{"compound": "Ta2TiW4", "space_group": "C2/m, No. 12", "method": "vdW-DF2", "electronic DOS in a window of about ±0.2 eV centered on the Fermi energy [states/eV per atom]": 0.773}
{"compound": "Fe2Ta3Zr2", "space_group": "C2/m, No. 12", "system": "+2.4% biaxial strain in the (001) plane", "method": "HSE06", "electronic DOS in a window of about ±0.2 eV centered on the Fermi energy [states/eV per atom]": 0.640, "strain energy E_s [meV atom⁻¹]": 13.73, "direction-averaged in-plane stress σ_ip (positive for tension) [GPa]": 4.301}
{"compound": "Ru3W", "space_group": "Imm2, No. 44", "system": "-3% uniaxial strain along [001]", "method": "GAM", "electronic DOS in a window of about ±0.2 eV centered on the Fermi energy [states/eV per atom]": 0.841, "average Fermi velocity [10⁵ m/s]": 4.349}
{"compound": "tetragonal BMo2", "system": "+1% uniaxial strain along [001]", "method": "LDA", "electronic DOS in a window of about ±0.2 eV centered on the Fermi energy [states/eV per atom]": 0.711}
{"compound": "GdMnSi", "space_group": "P4/nmm", "system": "+0.5% biaxial strain in the (100) plane", "method": "r²SCAN", "electronic DOS in a window of about ±0.2 eV centered on the Fermi energy [states/eV per atom]": 0.604, "DOS spin polarization near E_F [%]": -30.17, "maximum local spin moment [Bohr magnetons]": 6.929}
{"compound": "Heusler AlCo2Nb", "space_group": "Fm-3m, No. 225", "method": "LDA", "electronic DOS in a window of about ±0.2 eV centered on the Fermi energy [states/eV per atom]": 0.725, "average Fermi velocity [10⁵ m/s]": 2.300, "DOS spin polarization near E_F [%]": 2.76, "maximum local spin moment [Bohr magnetons]": 0.827, "experiment": "ordered moment 0.67 μB (for Co)"}
{"compound": "FeIr4SnZn2", "space_group": "P4/mmm, No. 123", "method": "r²SCAN", "electronic DOS in a window of about ±0.2 eV centered on the Fermi energy [states/eV per atom]": 0.189, "DOS spin polarization near E_F [%]": 21.03, "maximum local spin moment [Bohr magnetons]": 3.477, "μ_orb of the most magnetic element [Bohr magnetons]": 0.090}
{"compound": "AlMg2Y3", "space_group": "P-3m1, No. 164", "method": "WC", "electronic DOS in a window of about ±0.2 eV centered on the Fermi energy [states/eV per atom]": 0.994, "polycrystalline shear modulus in the Voigt-Reuss-Hill approximation [GPa]": 29.50, "Young's modulus (Voigt–Reuss–Hill average) [GPa]": 74.34, "elastic stiffness coefficient c11 [GPa]": 109.3, "elastic stiffness coefficient c12 [GPa]": 30.83, "elastic stiffness coefficient c13 [GPa]": 16.13}
{"compound": "BiGeScSe2Y3", "space_group": "Pm, No. 6", "system": "on the lattice of Y3ScGeBiTe2", "method": "r2SCAN+SOC", "electronic DOS in a window of about ±0.2 eV centered on the Fermi energy [states/eV per atom]": 0.331}
{"compound": "Ir2NiPt", "space_group": "Pmm2, No. 25", "method": "optB88-vdW", "electronic DOS in a window of about ±0.2 eV centered on the Fermi energy [states/eV per atom]": 1.205, "average Fermi velocity [10⁵ m/s]": 3.157}
{"compound": "YAgSi", "space_group": "P-62m", "method": "SCAN", "electronic DOS in a window of about ±0.2 eV centered on the Fermi energy [states/eV per atom]": 0.134}
{"compound": "AsIn", "space_group": "Fm-3m, No. 225", "system": "on the lattice of InSb", "method": "HSE06", "electronic DOS in a window of about ±0.2 eV centered on the Fermi energy [states/eV per atom]": 0.594, "average Fermi velocity [10⁵ m/s]": 8.895}
{"compound": "Sr2Ni6Sn", "space_group": "C2/m", "system": "+0.5% uniaxial strain along [100]", "method": "PBEsol", "electronic DOS in a window of about ±0.2 eV centered on the Fermi energy [states/eV per atom]": 0.876, "strain energy E_s [meV atom⁻¹]": 0.115, "σ_uniaxial (tensile > 0) [GPa]": 0.345}
{"compound": "Al4Cu5", "space_group": "I4/mmm, No. 139", "system": "-3% uniaxial strain along [100], other dimensions held", "method": "LDA", "electronic DOS in a window of about ±0.2 eV centered on the Fermi energy [states/eV per atom]": 0.312}
{"compound": "B2 RuAl", "space_group": "Pm-3m", "method": "TASK", "electronic DOS in a window of about ±0.2 eV centered on the Fermi energy [states/eV per atom]": 0.707, "average Fermi velocity [10⁵ m/s]": 6.239}
{"compound": "Au2SnSb2", "space_group": "R-3m", "system": "+3% biaxial strain in the (0001) plane, other dimensions held", "method": "LDA", "electronic DOS in a window of about ±0.2 eV centered on the Fermi energy [states/eV per atom]": 0.518, "strain energy E_s [meV atom⁻¹]": 23.44, "direction-averaged in-plane stress σ_ip (positive for tension) [GPa]": 5.027}
{"compound": "CoCrPt2", "space_group": "P4/mmm, No. 123", "system": "+1.5% biaxial strain in the (001) plane", "method": "r²SCAN", "electronic DOS in a window of about ±0.2 eV centered on the Fermi energy [states/eV per atom]": 1.105, "DOS spin polarization near E_F [%]": -22.99, "maximum local spin moment [Bohr magnetons]": 3.063}
{"compound": "Ga4NSb3", "space_group": "Pm-3m, No. 221", "method": "LAK", "remark": "doubtful", "electronic DOS in a window of about ±0.2 eV centered on the Fermi energy [states/eV per atom]": 0.596}
{"compound": "Co4PdPt3", "space_group": "Cm, No. 8", "method": "r²SCAN", "electronic DOS in a window of about ±0.2 eV centered on the Fermi energy [states/eV per atom]": 0.699, "DOS spin polarization near E_F [%]": -65.78, "maximum local spin moment [Bohr magnetons]": 2.138}
{"compound": "Ga5N2PSb2", "space_group": "R3m", "system": "at 10 GPa", "method": "PBEsol", "electronic DOS in a window of about ±0.2 eV centered on the Fermi energy [states/eV per atom]": 0.272}
{"compound": "Fe2S3", "space_group": "R-3, No. 148", "method": "PBEsol", "remark": "doubtful: the average over energy may be far from the value at the Fermi level itself, and can even change the other way", "electronic DOS in a window of about ±0.2 eV centered on the Fermi energy [states/eV per atom]": 0.962}
{"compound": "AgCu3Sn3", "space_group": "I4mm, No. 107", "method": "r²SCAN", "electronic DOS in a window of about ±0.2 eV centered on the Fermi energy [states/eV per atom]": 0.362}
{"compound": "GaMnNbRu", "space_group": "F-43m, No. 216", "method": "LDA (VWN)", "electronic DOS in a window of about ±0.2 eV centered on the Fermi energy [states/eV per atom]": 0.913, "average Fermi velocity [10⁵ m/s]": 2.177, "DOS spin polarization near E_F [%]": -71.46, "maximum local spin moment [Bohr magnetons]": 0.822}
{"compound": "CuPt2IrAl4", "space_group": "Cmmm", "method": "PBEsol", "electronic DOS in a window of about ±0.2 eV centered on the Fermi energy [states/eV per atom]": 0.356}